{"formula": "β-AgI", "xc": "HSEsol", "theoretical bandgap [eV]": 2.38, "experiment": "band gap 2.8 eV"}